When HfV2 (Fd-3m) is measured, the Poisson's ratio is 0.37 (300 K, ultrasonic), the C11 is 128 GPa (Laves C15, 200 K) and the C12 is 102 GPa (Laves C15, 200 K). vdW-DF-cx gives C15 HfV2 a polycrystalline shear modulus G of 3.59 GPa, an E_iso of 10.7 GPa, an aggregate Poisson's ratio of 0.489, an elastic constant C11 of 163 GPa, an elastic constant C12 of 152 GPa and an elastic constant C13 of 152 GPa.
In the lab, CoF2 (P42/mnm) shows a shear modulus of 39.22 GPa (rutile, 298 K, Hill average from single-crystal elastic constants, resonance) and a Poisson's ratio of 0.347 (rutile, 298 K, Hill average from single-crystal elastic constants, ultrasonic pulse). r²SCAN+D3 gives rutile-type cobalt(II) fluoride (remark: D3 may have made this false) a polycrystalline shear modulus G of 34.1 GPa, an E_iso of 93.6 GPa, an aggregate Poisson's ratio of 0.371, an elastic constant C11 of 131 GPa, an elastic constant C12 of 115 GPa and an elastic constant C13 of 99.4 GPa.
As measured, LaNi5 (P6/mmm) has a shear modulus of 62.34 GPa (polycrystal, 0 K, resonant ultrasound), a Young's modulus of 162.8 GPa (0 K, resonant ultrasound), a Poisson's ratio of 0.31 (ultrasound), a C11 of 190 GPa (hexagonal), a C12 of 96.9 GPa (hexagonal) and a C13 of 84.8 GPa (hexagonal). optB86b-vdW gives CaCu5-type lanthanum pentanickel (P6/mmm) a polycrystalline shear modulus G of 61.9 GPa, an E_iso of 163 GPa, an aggregate Poisson's ratio of 0.314, an elastic constant C11 of 216 GPa, an elastic constant C12 of 116 GPa and an elastic constant C13 of 94.5 GPa.
Measurements on Ni3Al (Pm-3m) find a shear modulus of 77 GPa (γ', polycrystalline average), a Young's modulus of 203.1 GPa (L1_2), a Poisson's ratio of 0.305 (cubic L12, ceramic, 300 K), a C11 of 224 GPa (single crystal) and a C12 of 149 GPa. vdW-DF2 predicts that gamma′-trinickel aluminide (Pm-3m) has a polycrystalline shear modulus G of 67.7 GPa, an E_iso of 177 GPa, an aggregate Poisson's ratio of 0.305, an elastic constant C11 of 203 GPa, an elastic constant C12 of 125 GPa and an elastic constant C13 of 125 GPa.
OFR2 gives orthorhombic Pb3Bi2S6 (Cmcm) a polycrystalline shear modulus G of 15.2 GPa, an E_iso of 41.6 GPa, an aggregate Poisson's ratio of 0.371, an elastic constant C11 of 96.1 GPa, an elastic constant C12 of 41.2 GPa and an elastic constant C13 of 31.9 GPa.
optB88-vdW gives hexagonal Re2C (P6_3/mmc) a polycrystalline shear modulus G of 258 GPa, an E_iso of 635 GPa, an aggregate Poisson's ratio of 0.233, an elastic constant C11 of 707 GPa, an elastic constant C12 of 221 GPa and an elastic constant C13 of 203 GPa.
DFT-LDA gives chalcopyrite zinc tin phosphide (I-42d) a polycrystalline shear modulus G of 43.1 GPa, an E_iso of 109 GPa, an aggregate Poisson's ratio of 0.267, an elastic constant C11 of 116 GPa, an elastic constant C12 of 59.1 GPa and an elastic constant C13 of 58.9 GPa.
Measurements on BAs (F-43m) find a shear modulus of 128 GPa (zincblende, single crystal, averaged), a Young's modulus of 388 GPa (cubic, single crystal), a Poisson's ratio of 0.22 (cubic), a C11 of 285 GPa (zinc blende, single crystal, surface acoustic waves and picosecond ultrasonics) and a C12 of 79.5 GPa (zinc blende, single crystal, from C11 and literature bulk modulus). MS2 gives cubic boron arsenide a polycrystalline shear modulus G of 141 GPa, an E_iso of 323 GPa, an aggregate Poisson's ratio of 0.142, an elastic constant C11 of 300 GPa, an elastic constant C12 of 75.1 GPa and an elastic constant C13 of 75.1 GPa.